Crystal	Symmetry	Functional	E_f [eV atom⁻¹]	observed
demicheleite-(I) (BiSI)	#62	DFT (r2SCAN)	-0.48	formation enthalpy = -116.3 kJ/mol (powder, 298 K, decomposition pressure measurements)